Calculated properties

With DFT (LDA), we obtain for SnSi₂Ge₃ (I4̄m2) ((001) in-plane biaxial strain of +1.5%) a volume of 23.4 Å³/atom.
Calculations on rock-salt TiC (Fm-3m) with DFT-r2SCAN (remark: without LO-TO splitting) yield a highest zone-center phonon of 509 cm-1.
Calculations on Mo6BC3 (Amm2) with DFT (LDA) yield a density of states within about 0.2 eV of the Fermi level of 0.551 states/eV per atom.
When SrSnO3 (perovskite, Pnma) is measured, the optical gap is 4.06 eV. With LAK, we obtain for cubic strontium tin oxide (Pm3̄m) a computed band gap of 2.40 eV.
Experimentally, La2O2Se (P-3m1) has a volume of 20.44 Å³/atom (diffraction). With PET-OMAD-S (machine-learned potential), we obtain for lanthanum oxyselenide (P3̄m1) a volume of 20.4 Å³/atom.
With DFT-PBE, we obtain for Fe₂Co₂PtNi (P4mm) ((001) in-plane biaxial strain of +2.4%) a lattice constant a of 2.938 Å, a lattice constant c of 8.547 Å, a density of 10.88 g/cm³, a mean distance to the nearest neighbour of 2.472 Å, a shortest distance from Fe to its first shell of neighbours of 2.412 Å and a longest distance from Fe to its first shell of neighbours of 2.508 Å.
With DFT-PBE, we obtain for ordered InTe₀.₇₅S₀.₂₅ (Cmmm) ((001) in-plane biaxial strain of +1.6%) a lattice constant a of 7.229 Å, a lattice constant b of 12.31 Å, a lattice constant c of 11.85 Å, a density of 5.506 g/cm³, a mean distance to the nearest neighbour of 2.954 Å and a shortest distance from In to its first shell of neighbours of 2.536 Å.
With DFT-PBE, we obtain for V₃Hf₂Ta₃C₈ (Pm) a lattice constant a of 6.260 Å, a lattice constant b of 4.428 Å, a lattice constant c of 6.993 Å, a density of 11.00 g/cm³, a mean distance to the nearest neighbour of 2.147 Å and a β of the conventional cell of 116.6 °.
Calculations on a 2D form of CaH₂O₂ (both in-plane lattice constants changed by +1.5%) with PET-OMat-S (machine-learned potential) (remark: without LO-TO splitting) yield a highest zone-center phonon of 3800 cm-1.
With DFT-PBEsol, we obtain for TiAg (P6̄m2) (under 7.5 GPa) a density of states within about 0.2 eV of the Fermi level of 1.189 states/eV per atom and a mean Fermi velocity of 2.787 10⁵ m/s.
Calculations on Cu₂AuAl (F4̄3m) with PET-MAD-S 1.6 (machine-learned potential) (remark: without LO-TO splitting) yield a highest zone-center phonon of 253 cm-1.
Calculations on wurtzite-derived zinc silicon nitride ((010) in-plane biaxial strain of +2.4%) with MACE-MPA-0 (machine-learned potential) yield a volume of 11.0 Å³/atom.